First-principles data

YScInN$_{3}$ (yttrium scandium indium nitride) (space group Imm2, #44) by PBEsol on HSE06 bands with spin–orbit coupling => electron mobility (directional average, 300 K) 218.6 cm2/V·s, μ$_{n}$ (∥ strain plane, avg., 300 K) 153.7 cm2/V·s, cross-plane electron mobility (normal to the strained plane, 300 K) 348.5 cm2/V·s, 300 K hole mobility μ$_{p}$, avg. over crystal directions 90.33 cm2/V·s, hole mobility at 300 K averaged over directions in the strained plane 63.44 cm2/V·s, hole mobility perpendicular to the strained plane at 300 K 144.1 cm2/V·s
LiBa2AgSb2 (space group P-6m2) by PBEsol on HSE06 bands with spin–orbit coupling => electron mobility (directional average, 300 K) 99.51 cm2/V·s, electron mobility perpendicular to the c axis at 300 K 127.6 cm2/V·s, c-axis electron mobility at 300 K 43.38 cm2/V·s, 300 K hole mobility μ$_{p}$, avg. over crystal directions 441.9 cm2/V·s, basal-plane hole mobility at 300 K 587.6 cm2/V·s, μ$_{h}$ along c at 300 K 150.6 cm2/V·s
YInAl$_{2}$N$_{4}$ (yttrium indium aluminum nitride) (space group I$\bar{4}$, #82), (001)-plane biaxial strain: +4.5% by PBEsol on HSE06 bands with spin–orbit coupling => electron mobility (directional average, 300 K) 449.9 cm2/V·s, μ$_{n}$ (∥ strain plane, avg., 300 K) 490.3 cm2/V·s, cross-plane electron mobility (normal to the strained plane, 300 K) 369.2 cm2/V·s, 300 K hole mobility μ$_{p}$, avg. over crystal directions 21.48 cm2/V·s, hole mobility at 300 K averaged over directions in the strained plane 22.22 cm2/V·s, hole mobility perpendicular to the strained plane at 300 K 20.02 cm2/V·s
Al$_{2}$NP (space group Pmn2$_{1}$, #31), (001)-plane biaxial strain: +3% by PBEsol on HSE06 bands with spin–orbit coupling => electron mobility (directional average, 300 K) 496.5 cm2/V·s, μ$_{n}$ (∥ strain plane, avg., 300 K) 533.6 cm2/V·s, cross-plane electron mobility (normal to the strained plane, 300 K) 422.3 cm2/V·s, 300 K hole mobility μ$_{p}$, avg. over crystal directions 83.92 cm2/V·s, hole mobility at 300 K averaged over directions in the strained plane 96.81 cm2/V·s, hole mobility perpendicular to the strained plane at 300 K 58.16 cm2/V·s
B$_{2}$NP (space group P3m1, #156), (11$\bar{2}$0)-plane biaxial strain: +3% by PBEsol on HSE06 bands with spin–orbit coupling => electron mobility (directional average, 300 K) 107.6 cm2/V·s, μ$_{n}$ (∥ strain plane, avg., 300 K) 110.8 cm2/V·s, 300 K hole mobility μ$_{p}$, avg. over crystal directions 239.5 cm2/V·s, hole mobility at 300 K averaged over directions in the strained plane 133.1 cm2/V·s, hole mobility perpendicular to the strained plane at 300 K 452.2 cm2/V·s
zinc-blende BeS (space group F$\bar{4}$3m, #216) by PBEsol on HSE06 bands with spin–orbit coupling => electron mobility (directional average, 300 K) 511.3 cm2/V·s, electron mobility μ$_{e}$ in the loading direction at T = 300 K 511.3 cm2/V·s, mean electron mobility transverse to the applied stress at 300 K 511.3 cm2/V·s, 300 K hole mobility μ$_{p}$, avg. over crystal directions 138.1 cm2/V·s, μ$_{h}$ along the stress axis at 300 K 138.1 cm2/V·s, mean transverse hole mobility μ$_{h}$ (⊥ loading axis, T = 300 K) 138.1 cm2/V·s
wurtzite ZnTe (space group P6$_{3}$mc, #186) by PBEsol on HSE06 bands with spin–orbit coupling => electron mobility (directional average, 300 K) 1190 cm2/V·s, electron mobility perpendicular to the c axis at 300 K 1114 cm2/V·s, c-axis electron mobility at 300 K 1341 cm2/V·s, 300 K hole mobility μ$_{p}$, avg. over crystal directions 150.7 cm2/V·s, basal-plane hole mobility at 300 K 180.2 cm2/V·s, μ$_{h}$ along c at 300 K 91.80 cm2/V·s; vs expt.: ZnTe (F-43m): electron mobility 0.033 m²/(V s) (298 K), electron mobility 340 cm²/(V s) (298 K), hole mobility 100 cm²/(V s) (298 K), hole mobility 0.01 m²/(V s) (300 K, p-type); ZnTe (zinc blende, F-43m): hole mobility 100 cm²/(V s) (approximate); ZnTe (zincblende, F-43m): electron mobility 340 cm²/(V s) (300 K, intrinsic)
MgZn$_{2}$S$_{3}$ (magnesium zinc sulfide) (space group P3m1, #156), (0001)-plane biaxial strain: +0.5% by PBEsol on HSE06 bands with spin–orbit coupling => electron mobility (directional average, 300 K) 340.3 cm2/V·s, μ$_{n}$ (∥ strain plane, avg., 300 K) 350.5 cm2/V·s, cross-plane electron mobility (normal to the strained plane, 300 K) 319.9 cm2/V·s, 300 K hole mobility μ$_{p}$, avg. over crystal directions 20.23 cm2/V·s, hole mobility at 300 K averaged over directions in the strained plane 25.02 cm2/V·s, hole mobility perpendicular to the strained plane at 300 K 10.64 cm2/V·s